Computed values

## CdCl2 (cadmium chloride) [No. 166], 2D slab, 2 layers
LAK results
calculated electronic band gap: 4.69 eV
observed: bulk CdCl2 (R-3m): band gap 6.4 eV (single crystal, near-normal-incidence reflectance)

## Fe (iron) [No. 225], (001) surface plane, 3.4 Å film
DFT (LDA) results
density of states within about 0.2 eV of the Fermi energy: 0.976 states/eV per atom
spin polarization near the Fermi level: -43.05 %
largest atomic spin magnetic moment: 2.513 μ_B

## InGaAl2N4 [No. 111], neutral In vacancy, 32-atom cell
DFT (r2SCAN) results
total magnetic moment per cell: 3 μ_B
largest atomic spin magnetic moment: 0.511 μ_B

## Ti2SiGe [No. 12]
DFT (PBEsol) results
remark: doubtful: it includes the strain energy of another functional's geometry
formation enthalpy: -0.56 eV/atom

## TaW3S4Se4 [No. 156], Sb substitutional on W (site 1 of 3), 1 in 9
r2SCAN+rVV10 results
density of states within about 0.4 eV of the Fermi energy: 0.256 states/eV per atom

## Hf3Ge2 [No. 127], Sc substitutional on Hf (6-fold site), 1 in 18
DFT (PBEsol) results
density of states within about 0.4 eV of the Fermi energy: 0.643 states/eV per atom

## ZrHfS2Se2 [No. 164], neutral H interstitial, 24-atom cell
DFT (LDA) results
remark: doubtful
total magnetic moment per cell: 0.218 μ_B
largest atomic spin magnetic moment: 0.032 μ_B

## Mg5In [P-62m]
DFT (PBEsol) results
lattice constant a: 5.528 angstrom
unit cell dimension c: 5.062 angstrom

## Ga2Al3AsSb4(11-20) surface [No. 160], 6.4 Å film
DFT (PBEsol) results
remark: doubtful
WF: 4.88 eV

## MgHg2S2Se [P3m1]
DFT (PBE) results
volume: 26.9 Å³ per atom

## Ga2GeSiO7(010) surface [No. 8], 8.2 Å film
HSE06@PBE results
EA: 4.43 eV

## Ba2Te3(110) surface [No. 109], 9.4 Å film
hybrid DFT (HSE06) results
EA: 3.24 eV

## Mg2CdZnO4(110) surface [No. 99], 8.9 Å film
HSE06@PBE results
EA: 3.64 eV

## brucite MgH2O2 [No. 164], 2D slab, 1 layer
PBE+D3(BJ) results
ionization potential (IP): 4.53 eV

## TaAsBr, neutral Br vacancy in a sheet, 36-atom cell
DFT (PBE) results
vertical height h between the lowest and highest atoms: 3.946 angstrom
average outward relaxation of the first-neighbor shell around the defect: 0.805 angstrom
largest displacement of a host atom: 1.151 angstrom

## Co2AgCu(010) surface [No. 8], 5.2 Å film
DFT (PBEsol) results
average nearest-neighbor distance: 2.360 angstrom
vertical distance between the film's topmost and bottommost nuclei: 4.204 angstrom
minimum interatomic distance: 2.254 angstrom

## CdZnTe2(010) surface [No. 8], 4.4 Å film
MACE-MPA-0+D3(BJ) (machine-learned potential) results
surface energy: 0.33 J/m^2

## HfTi3AuZn [No. 8]
optB88-vdW results
remark: doubtful: it includes the strain energy of another functional's geometry
ΔE_mix vs. C2/m Hf4AuZn and C2/m Ti4AuZn: 18.13 meV atom⁻¹

## ReAg2Cl6 [No. 148], 2D slab, 1 layer
rev-vdW-DF2 results
ionization potential (IP): 6.39 eV

## Al5P3As2 [Imm2]
PET-OMat-S (machine-learned potential) results
Debye characteristic temperature from elastic data: 461.1 K

## Mo2S3Se [No. 11], 2D slab, 1 layer
r2SCAN+D3(BJ) results
remark: doubtful
EA: 4.44 eV

## BaPbSn2O6 [No. 123]
SevenNet-l3i5 (machine-learned potential) results
volume: 14.4 Å³ per atom

## TiCd [No. 129]
PET-OMat-S (machine-learned potential) results
volume: 19.3 Å³ per atom
observed: volume 18.88 Å³/atom (diffraction)

## In3PAs2 [No. 156], neutral P vacancy, 24-atom cell, from the pure elements
DFT (PBEsol) results
remark: doubtful
energy of formation: 2.25 eV